Calculated properties

Calculations on monoclinic W2MoSi6(110) [C2/m, #12] (8.5 Å film) with revPBE yield a work function of 4.5 eV.
Calculations on hexagonal molybdenum phosphide(11-20) (6.4 Å film) with GGA-PBEsol yield a work function of 4.6 eV.
With r²SCAN, we obtain for orthorhombic Co2Cu2Al(110) [Imm2, #44] (4.1 Å film) a work function of 4.7 eV.
Calculations on a slab cut parallel to the (100) plane of ordered PtGe0.5Si0.5 (about 8 Å thick ({110} on the underlying tetragonal axes), with Ti for the outermost Ge) with LDA yield a work function of 4.7 eV.
Calculations on omega-titanium(0001) (14.9 Å film) with GGA-PBE yield a work function of 3.3 eV. Experiment gives Ti (P63/mmc) a work function of 4.45 eV ((0001) face).
With PBE+rVV10L, we obtain for an atomically thin sheet of ZIS (ZnIn2S4) (under +1.2% of biaxial strain in its plane) (remark: doubtful) a work function of 4.4 eV.
Calculations on the (11-20) surface of Ti2CO [R-3m] (4.5 Å film) with RPBE yield a work function of 2.8 eV.
With LDA, we obtain for an atomically thin sheet of monoclinic NbW2S6 [Cm, #8] (1 layer) a work function of 6.0 eV.
Calculations on the (100) surface of CaN2 [I4/mmm] (10.6 Å film) with r2SCAN+D4 yield a work function of 2.5 eV.
Calculations on a slab cut parallel to the (10-10) plane of MgIn5 (about 10 Å thick ({11-20} on the underlying hexagonal axes)) with GGA-PBE yield a work function of 3.9 eV.
With GGA-PBEsol, we obtain for the (11-20) surface of PtNiCuAl2 [P3m1] (6.1 Å film) a work function of 4.7 eV.
With r²SCAN, we obtain for a slab cut parallel to the (0001) plane of niobium disilicide (NbSi2) (about 9 Å thick, with Mo for the outermost Nb) a work function of 4.4 eV.